DFT results

Calculations on cubic zirconium manganese nickel germanide Zr6Mn8Ni8Ge7 (No. 225) with GGA-PBE yield a lattice parameter a of 11.72 angstrom. Calculations on rutile-type silicon(IV) oxide with PET-MAD-S 1.6 (machine-learned potential) yield a modulus of rigidity (Hill average) of 221.6 GPa, an aggregate Young's modulus Y (VRH) of 529.5 GPa, an elastic stiffness constant C11 of 425.6 GPa, an elastic stiffness constant C12 of 176.7 GPa, an elastic stiffness constant C13 of 186.8 GPa and an elastic stiffness constant C33 of 723.1 GPa. In experiments on SiO2 (P42/mnm), the shear modulus is 220 GPa (ultrasonic sound velocities), the Young's modulus is 536.2 GPa (stishovite), the C11 is 453 GPa (stishovite (rutile structure), 298 K), the C12 is 211 GPa (stishovite (rutile structure), 298 K), the C13 is 203 GPa (stishovite (rutile structure), 298 K) and the C33 is 776 GPa (stishovite (rutile structure), 298 K).